Computed values

(11-20) CeAl2Ge2 surface in P-3m1, 8.5-Å-thick slab
functional: r2SCAN
remark: doubtful: it includes the strain energy of another functional's geometry
surface formation energy: 0.96 J/m²

L12 Fe3Ge
functional: PBEsol
density of states N(E) averaged over approximately EF ± 0.4 eV: 0.931 states/eV per atom
spin polarisation of the electronic states near the Fermi level: -52.17 %
largest atomic spin magnetic moment: 2.140 μ_B
experimental value: ordered moment = 2.2 μB (for Fe, by magnetisation measurements)

betaII-Li2FeSiO4, Fe-site Sb (Sb_Fe), substituted fraction x = 1/4
functional: HSE06
remark: doubtful: it includes the strain energy of another functional's geometry
substitution energy E_sub: 5.33 eV

scheelite-type CaMoO4 in I4_1/a, O-site P (P_O), substituted fraction x = 1/16
functional: r2SCAN
remark: doubtful
calculated largest eigenvalue gap in the neighborhood of the Fermi level: 0.982 eV
experimental value: undoped CaMoO4 (tetragonal scheelite, I41/a): band gap = 4.5 eV (single crystal, optical absorption)

(110) Y2PdGa surface in P4/mmm, 12.4-Å-thick slab
functional: HSE06
work function Φ: 3.41 eV

(001) ordered Cd0.5Zn0.5GeO3 surface in C2/c, 10.6-Å-thick slab
functional: r2SCAN
⟨dNN⟩: 1.817 Å
geometric slab thickness excluding atomic radii: 9.146 Å
shortest nearest-neighbor distance: 1.705 Å

(100) Sn5Se5S surface in C2/m, 12.2-Å-thick slab
functional: r2SCAN+SOC
work function Φ: 5.26 eV

A15 Mo3Sn, Sn-site Ti (Ti_Sn), substituted fraction x = 1/8
functional: PBEsol
density of states N(E) averaged over approximately EF ± 0.4 eV: 0.596 states/eV per atom

(100) Mg13Mn surface in C2/m, 12.3-Å-thick slab
functional: r2SCAN
remark: not the ground state
surface formation energy: 0.73 J/m²

NbIr3 in Pm-3m, Ir-site Sn (Sn_Ir), substituted fraction x = 1/24
functional: optPBE-vdW
density of states N(E) averaged over approximately EF ± 0.4 eV: 0.457 states/eV per atom

(100) Zr2TaSi2 surface in P4/mbm, 17.1-Å-thick slab
functional: HSE06
remark: doubtful: it includes the strain energy of another functional's geometry
surface formation energy: 2.83 J/m²

MnFe2Ga in Fm-3m
functional: HSE06
remark: not the ground state
magnetization M: 2.04 μB per atom

Fe11Si5 in Pm-3m, Fe-site Ni (Ni_Fe) (next to 3 Fe and 5 Si), substituted fraction x = 1/22
functional: HSE06
density of states N(E) averaged over approximately EF ± 0.4 eV: 0.372 states/eV per atom
spin polarisation of the electronic states near the Fermi level: -32.22 %
M_tot per cell: 47.95 μ_B
largest atomic spin magnetic moment: 2.966 μ_B

Zr3Mn3Ir3SiGe2 in Imm2
functional: PBEsol
compression modulus: 222 GPa

Sr2MnPt7P3 in F222, P-site B (B_P) (4-fold site), substituted fraction x = 1/6
functional: r2SCAN
substitution energy E_sub: 2.27 eV

(110) TiCoNiCu surface in P4mm, 6.3-Å-thick slab
functional: r2SCAN
magnetization M: 0.18 μB per atom